MACE-MPA-0+D3(BJ) (machine-learned potential) predicts that 4H-SnS2 has a volume of 22 Å³/atom. Experiment gives MoTe2 (P63/mmc) a volume of 24.96 Å³/atom (diffraction). LDA predicts that 2H-MoTe2 has a volume of 24 Å³/atom. r2SCAN+D3(BJ)-ATM predicts that SrCu2S2 in I4/mmm has a volume of 18 Å³/atom. CHGNet 0.3.0 (machine-learned potential) gives hexagonal NbReSi in P-62m, #189 a volume of 15 Å³/atom.